Simulation summary

We ran PBE on beta-PbO2 (space group P42/mnm) (-2% uniaxial strain along [001]) and found that its mean atomic volume is 15 Å³ per atom. When unstrained PbO2 (P42/mnm) is measured, the volume is 13.88 Å³/atom (diffraction).
We ran PBE on NaScHf2O6 (space group Pmm2) (on the lattice of NaLuHf2O6) (remark: doubtful) and found that its me* is 0.89 m₀.
We ran r²SCAN on hexagonal TaV4WC6 (space group P-6) (+1.6% biaxial strain in the (0001) plane) and found that its mean atomic volume is 10 Å³ per atom.
When rhombohedral ordered In0.5Ga0.5N (space group R3m) (-3.6% biaxial strain in the (0001) plane) is calculated with PBE, the mean atomic volume is 13 Å³ per atom.
We ran PBE on β-silicon nitride (at 9 GPa) and found that its mean electronic dielectric constant ε∞ is 4.206. In the lab, Si3N4 (P63/m) at ambient pressure shows an electronic permittivity of 4.
When NiAs-type chromium antimonide (no spin) is calculated with r²SCAN, the mean atomic volume is 18 Å³ per atom. In experiments on CrSb (P63/mmc), the volume is 19.88 Å³/atom (diffraction).
When trigonal AlScGaN3 (space group P3m1) is calculated with PET-OMat-S (machine-learned potential), the elastic modulus C44 is 104.3 GPa, the Hill-averaged Poisson ratio is 0.256, the longitudinal sound velocity vl (polycrystalline) is 8.603 km s⁻¹, the polycrystalline shear wave velocity is 4.926 km s⁻¹ and the Debye temperature derived from elastic moduli is 758.5 K.
When tetragonal Mg3S2Se (space group I-4m2) is calculated with HSE06+D3(BJ), the calculated energy band gap is 4.0 eV.
When hexagonal Ca3SiTe (space group P-6m2) is calculated with r²SCAN, the crystal density is 3.027 g/cm^3, the mean NN distance is 3.107 Å, the lattice parameter along the a axis is 4.829 Å, the cell parameter along the c axis is 7.495 Å and the average distance from the Te site to its 7 nearest neighbors is 3.380 Å.
When trigonal ordered Ge0.25Si0.75O2 (space group P3) (at 1.5 GPa) is calculated with PET-OMAD-S+D3(BJ) (machine-learned potential), the mean atomic volume is 15 Å³ per atom.
We ran HSE06@PBE on Cs2SiF6 (space group Fm-3m) and found that its calculated direct band gap is 9.383 eV.
When tetragonal PbTiO2Se (space group P4/mmm) (on the lattice of PbTiO2S) is calculated with PBE (remark: without LO-TO splitting), the highest-frequency Γ mode without LO–TO splitting is 374 cm^-1.
We ran PBE+SOC on trigonal Tl2InBi3 (space group P-3m1) and found that its density of states N(E) averaged over approximately EF ± 0.2 eV is 0.505 states/eV per atom.
When a 2D slab of GeCrTe3 is calculated with PBEsol, the magnetization M is 0.6 μ_B/atom.
We ran MACE-MPA-0 (machine-learned potential) on orthorhombic Fe2Co3Ni3 (space group Pmc21) (remark: without LO-TO splitting) and found that its highest-frequency Γ mode without LO–TO splitting is 248 cm^-1.
When monoclinic In3CuSn (space group Cm) is calculated with PBE, the heat of formation is 0.1 eV/atom.
We ran r²SCAN on CrFe2Ni (space group P4mm) and found that its magnetization M is 1.4 μ_B/atom.
We ran PBEsol on trigonal TiSi2C3 (space group P3m1) (-2.25% biaxial strain in the (0001) plane, other dimensions held) and found that its me* is 1.64 m₀.
We ran Buckingham (force field) on rutile titanium dioxide (space group P42/mnm) (+1.5% uniaxial strain along [001], other dimensions held) and found that its elastic strain energy is 3.078 meV atom⁻¹ and its longitudinal stress in uniaxial tension (+) or compression (−) is 6.407 GPa.
When tetragonal RuCu2Al6 (space group I4/mmm) is calculated with MACE-MPA-0 (machine-learned potential), the shear modulus (VRH average) is 39.66 GPa, the Young's modulus E in the Hill approximation is 104.8 GPa, the elastic modulus C11 is 147.1 GPa, the elastic modulus C12 is 59.27 GPa, the elastic modulus C13 is 81.63 GPa and the elastic modulus C33 is 143.0 GPa.
When orthorhombic TiSSe (space group Imm2) is calculated with PBE+D3(BJ), the density of states N(E) averaged over approximately EF ± 0.4 eV is 0.407 states/eV per atom.
When orthorhombic ordered K0.5Li0.5AuS (space group Amm2) (-0.8% biaxial strain in the (001) plane) is calculated with PBE, the mean atomic volume is 26 Å³ per atom.
We ran GFN1-xTB (tight binding) on cubic indium nitride (+1% biaxial strain in the (111) plane) and found that its mean atomic volume is 18 Å³ per atom. In experiments on unstrained InN (P63mc), the volume is 15.39 Å³/atom (diffraction).
We ran rev-vdW-DF2 on orthorhombic RuCoPtNi (space group Pmmm) (on the lattice of FeCoPtNi) and found that its density of states N(E) averaged over approximately EF ± 0.2 eV is 1.625 states/eV per atom, its spin polarization ratio near the Fermi energy is -13.55 % and its maximum local spin moment is 1.043 μ_B.